First-principles data

DFT (r2SCAN) gives MoIr2 [Pnma] a bulk modulus B of 350 GPa. DFT (r2SCAN) gives Fe7Co4Ga [P-1] a bulk modulus B of 183 GPa. DFT (r2SCAN) gives Sc6FeCu5 [Immm] a bulk modulus B of 93 GPa. DFT (r2SCAN) predicts that Ni2CrSe4 [C2/m] has a bulk modulus B of 73 GPa. DFT (r2SCAN) predicts that Ca3MoO6 [R-3] has a bulk modulus B of 117 GPa. DFT (r2SCAN) gives La12Ni6Ge [Im-3] a bulk modulus B of 39 GPa. r2SCAN+U gives PbMg14FeSi8O32 [P-1] a bulk modulus B of 127 GPa. DFT (r2SCAN) gives VNi4Ge [C2/m] a bulk modulus B of 219 GPa. DFT-LDA gives BaAg2Ge2 [I4/mmm] a bulk modulus B of 77 GPa. DFT (r2SCAN) gives YP5 [P21/m] a bulk modulus B of 70 GPa. DFT (r2SCAN) gives PbGe2O6 [P-31m] a bulk modulus B of 189 GPa. DFT (r2SCAN) gives Ru5ZnSn4 [P4/mmm] a bulk modulus B of 194 GPa. r2SCAN+U gives Bi2Fe4O9 [Pbam] a bulk modulus B of 89 GPa. When Bi2Fe4O9 (Pbam) is measured, the bulk modulus is 74 GPa (X-ray diffraction in a diamond anvil cell). DFT (r2SCAN) gives Zn17CoW18N36 [P-3m1] a bulk modulus B of 289 GPa. DFT (r2SCAN) predicts that CaTaN2 [R-3m] has a bulk modulus B of 215 GPa. DFT (r2SCAN) gives BaPd2Zn3 [P6/mmm] a bulk modulus B of 79 GPa.